DFT results

WMoS4 [Pm, No. 6] / optB88-vdW / E_f: -1.06 eV atom⁻¹
ZrHfO4 [P2_1, No. 4] / PW91 / CBM effective mass: 1.37 m0
Ca2SnPCl3 [P4/mmm, No. 123] / PET-OMat-S (machine-learned potential) / atomic volume: 27.3 Å³ per atom
wurtzite InP [P6_3mc, No. 186] / LDA / elastic stiffness constant C33: 138.1 GPa / elastic stiffness constant C44: 27.56 GPa
MgZnO2 [Pmn2_1, No. 31], +1.5% uniaxial strain along [001] / rigid-ion Morse (force field) / total energy per atom referenced to zero strain: 0.618 meV per atom / uniaxial tensile stress (negative in compression): 1.145 GPa
CdHgTe2 [P3m1], +1.2% uniaxial strain along [1-100] / PET-OMAD-S (machine-learned potential) / total energy per atom referenced to zero strain: 0.515 meV per atom / uniaxial tensile stress (negative in compression): 0.407 GPa
SiC [P-6m2, No. 187], +2% uniaxial strain along [1-100] / r2SCAN+rVV10 (remark: without LO-TO splitting) / highest-frequency Γ mode without LO–TO splitting: 1000 cm-1 [expt.: unstrained SiC (3C (zinc blende), F-43m): highest zone-centre phonon 797.5 cm⁻¹ (292 K, FTIR reflectance)]
Ag2V3S6Te [P-62m, No. 189] / PBEsol / average DOS within approximately ±0.4 eV of the Fermi level: 0.432 states/eV per atom
Au3As [Pm-3m, No. 221] / LDA / average DOS within approximately ±0.2 eV of the Fermi level: 0.358 states/eV per atom
ZrSe [P63/mmc] / LAK / atomic volume: 20.7 Å³ per atom
NiCu2Zn [P4/mmm], +0.8% uniaxial strain along [110] / revPBE / average DOS within approximately ±0.2 eV of the Fermi level: 0.288 states/eV per atom / avg. Fermi velocity vF: 6.292 10⁵ m/s
face-centered cubic Zr / MEAM (force field) / Hill shear modulus: 40.44 GPa / VRH-averaged elastic modulus E: 106.3 GPa / ΔE (vs. P6/mmm phase): -121.1 meV per atom / ν_VRH: 0.315 / isotropic aggregate VP: 4.796 km s⁻¹ / vt (polycrystal): 2.493 km s⁻¹ [expt.: Zr (P63/mmc): shear modulus 35.8 GPa (polycrystal), Poisson's ratio 0.34 (polycrystal, 295 K), longitudinal speed of sound 4.695 km/s (polycrystal, 298 K, ultrasonic), transverse speed of sound 2.25 km/s (polycrystal, 293 K); Zr (hcp, P63/mmc): Young's modulus 98 GPa]
Ga4PAs2Sb [Pmm2, No. 25] / GFN1-xTB (tight binding) (remark: without LO-TO splitting) / highest-frequency Γ mode without LO–TO splitting: 301 cm-1
CdZnO2 [P-4m2, No. 115], at 4 GPa / SevenNet-0 (machine-learned potential) / atomic volume: 14.1 Å³ per atom
W6C5 [C2/m, No. 12] / PET-OMat-S (machine-learned potential) / atomic volume: 11.0 Å³ per atom
Li4MnCo3O8 [R-3m, No. 166], -3% biaxial strain in the (0001) plane / PET-OMat-S (machine-learned potential) / total energy per atom referenced to zero strain: 17.75 meV per atom / average of the two in-plane principal stresses (tension taken as positive): -11.87 GPa